Calculated properties

| compound | symmetry | system | method | remark | result | experiment |
|---|---|---|---|---|---|---|
| tetragonal PtTl$_{2}$Cl$_{5}$Br | I4mm | - | DFT-HSE06 | - | lattice parameter a 7.140 angstrom; cell length c 10.12 angstrom | - |
| orthorhombic AlZnAg$_{2}$F$_{7}$ | Imma | - | DFT-r2SCAN | - | lattice parameter a 7.204 angstrom; unit cell dimension b 10.12 angstrom; cell length c 7.611 angstrom | a = 7.237, b = 10.14, c = 7.59 Å (powder, on the paper's own axes) |
| trigonal elemental selenium | P3$_{1}$21 | substitutional Al atom, dopant: Al, 5.56% | r2SCAN+D3(BJ) | - | lattice parameter a 4.170 angstrom; cell length c 5.029 angstrom; average bond length at the dopant site (2 nearest neighbors) 2.494 angstrom; relative change in volume per atom -7.400 % | - |
| trigonal Ni$_{2}$Rh$_{7}$ | P$\bar{3}$1m | Co at the Ni position, 1/6 substitution | DFT-r2SCAN | - | lattice parameter a 4.603 angstrom; cell length c 6.486 angstrom; average bond length at the dopant site (12 nearest neighbors) 2.630 angstrom; relative change in volume per atom 0.099 % | - |
| tetragonal MnMgRb$_{2}$F$_{6}$ | P4/mmm | Zn at the Mg position, 1/4 substitution | DFT-r2SCAN | not the ground state | lattice parameter a 5.865 angstrom; cell length c 4.159 angstrom; average bond length at the dopant site (6 nearest neighbors) 2.059 angstrom; relative change in volume per atom 0.418 % | - |
| trigonal ordered Cd$_{0.25}$Zn$_{0.75}$S$_{0.75}$Te$_{0.25}$ | P3m1 | In at the Cd position (next to 1 S and 3 Te), 1/6 substitution | DFT-r2SCAN | - | lattice parameter a 3.970 angstrom; cell length c 26.98 angstrom; average bond length at the dopant site (4 nearest neighbors) 2.755 angstrom; relative change in volume per atom 0.392 % | - |
| monoclinic Cd$_{6}$S$_{5}$Se | Cm | - | DFT-r2SCAN | - | lattice parameter a 15.46 angstrom; unit cell dimension b 4.197 angstrom; cell length c 9.971 angstrom | - |
| tetragonal ordered Sn$_{0.375}$Si$_{0.625}$ | I$\bar{4}$2m | As at the Sn position (site 1 of 2), 1/15 substitution | DFT-r2SCAN | - | lattice parameter a 5.847 angstrom; cell length c 11.67 angstrom; average bond length at the dopant site (4 nearest neighbors) 2.478 angstrom; relative change in volume per atom -1.008 % | - |
| cubic GaIrFeTi | F$\bar{4}$3m | Pt at the Ir position, 1/8 substitution | DFT-r2SCAN | doubtful | lattice parameter a 5.972 angstrom; average bond length at the dopant site (8 nearest neighbors) 2.603 angstrom; relative change in volume per atom 0.799 % | - |
| coesite (silicon(IV) oxide) | - | Zn at the Si position (site 1 of 2), 1/8 substitution | DFT-r2SCAN | - | lattice parameter a 7.437 angstrom; unit cell dimension b 12.78 angstrom; cell length c 7.457 angstrom; average bond length at the dopant site (4 nearest neighbors) 1.883 angstrom; relative change in volume per atom 8.297 % | - |
| TiCo2Al3 | P4/mmm | - | DFT-r2SCAN | - | lattice parameter a 2.810 angstrom; cell length c 9.741 angstrom; volumetric mass density 5.327 g cm⁻³; mean nearest-neighbor separation 2.509 angstrom; shortest nearest-neighbor distance 2.448 angstrom | - |
| tetragonal ordered W$_{0.5}$Mo$_{0.5}$Pd$_{2}$ | P4/mmm | Nb at the W position, 1/9 substitution | DFT-r2SCAN | - | lattice parameter a 2.756 angstrom; cell length c 11.88 angstrom; average bond length at the dopant site (12 nearest neighbors) 2.765 angstrom; relative change in volume per atom 0.253 % | - |
| stannite-type copper cadmium tin selenide | - | - | DFT-r2SCAN | - | lattice parameter a 5.853 angstrom; cell length c 11.47 angstrom | a = 5.814, c = 11.47 Å (stannite, 300 K) |
| trigonal calcium digermanide (CaGe$_{2}$) | P$\bar{3}$m1 | - | DFT-r2SCAN | - | lattice parameter a 3.985 angstrom; cell length c 20.64 angstrom | - |
| monoclinic AuAgTe | C2/m | Ca at the Ag position, 1/8 substitution | DFT-PBEsol | - | lattice parameter a 7.423 angstrom; unit cell dimension b 5.764 angstrom; cell length c 6.615 angstrom; average bond length at the dopant site (8 nearest neighbors) 3.134 angstrom; relative change in volume per atom 0.806 % | - |
| rhombohedral Al$_{7}$P$_{5}$As$_{2}$ | R3m | Te at the As position (site 1 of 2), 1/8 substitution | DFT-r2SCAN | - | lattice parameter a 3.923 angstrom; cell length c 67.23 angstrom; average bond length at the dopant site (4 nearest neighbors) 2.651 angstrom; relative change in volume per atom 0.652 % | - |
| trigonal Al$_{3}$Cu$_{2}$ | P$\bar{3}$m1 | Li at the Cu position, 1/12 substitution | DFT-r2SCAN | - | lattice parameter a 4.108 angstrom; cell length c 4.999 angstrom; average bond length at the dopant site (11 nearest neighbors) 2.607 angstrom; relative change in volume per atom 0.543 % | - |
| hexagonal cesium trichlorocobaltate(II) (CsCoCl$_{3}$) | P6$_{3}$/mmc | - | DFT-PBEsol | - | lattice parameter a 7.128 angstrom; cell length c 5.782 angstrom | a = 7.202, c = 6.032 Å (diffraction) |
| monoclinic AlLaTe$_{2}$ | Pm | Bi at the Te position (next to 1 Al), 1/12 substitution | DFT-r2SCAN | - | lattice parameter a 4.510 angstrom; unit cell dimension b 4.425 angstrom; cell length c 6.388 angstrom; mean dopant–nearest-neighbour distance 2.716 angstrom; relative change in volume per atom 0.383 % | - |
| monoclinic Al$_{4}$ZnGeN$_{6}$ | Cm | P at the N position (site 4 of 4), 1/18 substitution | DFT-HSE06 | - | lattice parameter a 5.497 angstrom; unit cell dimension b 9.516 angstrom; cell length c 5.115 angstrom; average bond length at the dopant site (4 nearest neighbors) 2.212 angstrom; relative change in volume per atom 3.960 % | - |
| tetragonal Zn$_{7}$IrSr$_{2}$ | P$\bar{4}$m2 | - | DFT-r2SCAN | - | lattice parameter a 4.164 angstrom; cell length c 11.21 angstrom | - |
| monoclinic BSF | P2$_{1}$/m | Se at the S position, 1/16 substitution | r2SCAN+D3(BJ) | - | lattice parameter a 4.959 angstrom; unit cell dimension b 3.080 angstrom; cell length c 6.016 angstrom; average bond length at the dopant site (3 nearest neighbors) 2.107 angstrom; relative change in volume per atom 1.060 % | - |
| monoclinic lutetium orthotantalate (LuTaO$_{4}$) | P2/c | Ir at the Lu position, 1/4 substitution | DFT-HSE06 | - | lattice parameter a 4.910 angstrom; unit cell dimension b 5.729 angstrom; cell length c 5.184 angstrom; relative change in volume per atom -1.973 % | - |
| monoclinic ordered Hf$_{0.5}$Ti$_{2.5}$VN$_{2}$ | Pm | Mo at the vanadium position (site 1 of 2), dopant: Mo, 25% | DFT-r2SCAN | - | lattice parameter a 6.874 angstrom; unit cell dimension b 3.027 angstrom; cell length c 7.085 angstrom; average bond length at the dopant site (3 nearest neighbors) 2.130 angstrom; relative change in volume per atom 0.723 % | - |